First-principles data

Calculations on Al4Ni2IrPt in Pmm2 with DFT (PBEsol) yield a volume per atom of 13 Å^3/atom. With HSE06 hybrid DFT, we obtain for InV3N in Cmcm a volume per atom of 13 Å^3/atom. Calculations on C12H16NiO2S8 in P-1 with HSE06+D3(BJ) yield a volume per atom of 12 Å^3/atom. In the lab, it shows a volume of 12.35 Å³/atom (150 K, diffraction). With r2SCAN meta-GGA, we obtain for ZnHgSeTe in C2 (P1 atomic arrangement with 50% mixed pairs) a volume per atom of 29 Å^3/atom.